First-principles data

| Formula | Symmetry | Method | ΔHf [eV/atom] | measured |
|---|---|---|---|---|
| B2 AuZn | Pm-3m | r2SCAN meta-GGA | -0.2 | formation enthalpy -46.1 kJ/mol (298 K) |
| PdIBr | P2₁/c | r²SCAN+rVV10 | -0.3 | - |
| KTlO | Cm | r2SCAN meta-GGA | -1.1 | - |
| AuSbTe | P-3m1 | r²SCAN+rVV10 | -0.1 | - |
| bismuth selenide (Bi₂Se₃) | C2/m | r²SCAN+rVV10 | -0.4 | Bi2Se3 (R-3m): formation enthalpy -139.6 kJ/mol (powder, 298 K, EMF of concentration cells) |
| Hg₃CuMg₅ | P6₃/mcm | r2SCAN meta-GGA | -0.2 | - |
| Sc₂CO | P4/mmm | r2SCAN meta-GGA | -2.1 | - |
| WTaCsO₆ | Ima2 | r2SCAN meta-GGA | -2.7 | - |